TaNbCo4 in P-6m2, no. 187, non-spin-polarized
functional: DFT-PBE
mean atomic volume: 12.6 Å^3/atom

NbMnFe4 in P-6m2, no. 187
functional: DFT-PBE
mean atomic volume: 12.7 Å^3/atom

Li2CoTiO4 in P1, P1 order
functional: DFT-PBE
remark: not the ground state
mean atomic volume: 9.1 Å^3/atom

Sn3C2Ge in P63mc, no. 186
functional: DFT-PBEsol
mean atomic volume: 19.5 Å^3/atom

SnSe2O6 in Pa-3, no. 205, uniaxially strained by +1.5% along [001]
functional: DFT-r2SCAN
mean atomic volume: 15.6 Å^3/atom

InAl3P2As2 in Pmm2, no. 25, (010) biaxial strain, ε = +1.5%
functional: GFN1-xTB (tight binding)
mean atomic volume: 23.1 Å^3/atom

zinc-blende mercury selenide in F-43m, no. 216
functional: r²SCAN+SOC
mean atomic volume: 29.5 Å^3/atom
observed: volume 28.15 Å³/atom (diffraction)

SnGeSi in C2/m, no. 12
functional: DFT (LDA)
mean atomic volume: 24.3 Å^3/atom

PbMgSe2 in P-6m2, no. 187
functional: DFT (LDA)
mean atomic volume: 30.8 Å^3/atom

Li2CdMn3O8 in R-3m, no. 166, (11-20) biaxial strain, ε = +3%
functional: DFT-PBE
mean atomic volume: 12.0 Å^3/atom

Fe3Al2O6 in Pnnm, no. 58
functional: PBE+U
mean atomic volume: 11.9 Å^3/atom

GST124 (GeSb2Te4) in I-4m2, no. 119
functional: rVV10
mean atomic volume: 33.3 Å^3/atom